{"compound": "C1 F1 O3 Rb1 Sr1", "space_group": "#187", "system": "(10-10) biaxial strain, ε = +1%", "method": "r²SCAN+D3(BJ)-ATM", "volume [Å³ per atom]": 16.7, "expt.": "unstrained C1 F1 O3 Rb1 Sr1 (P-6m2): volume 16.65 Å³/atom (293 K, diffraction)"}
{"compound": "F6 K1 Ta1", "space_group": "#148", "method": "HSE06 hybrid DFT", "volume [Å³ per atom]": 23.9}
{"compound": "Au1 B1 Se2", "space_group": "#122", "method": "DFT (PBEsol)", "volume [Å³ per atom]": 18.6}
{"compound": "Al2 As2 B1 P1", "space_group": "#156", "system": "at a pressure of 6 GPa", "method": "SCAN+rVV10", "volume [Å³ per atom]": 17.9}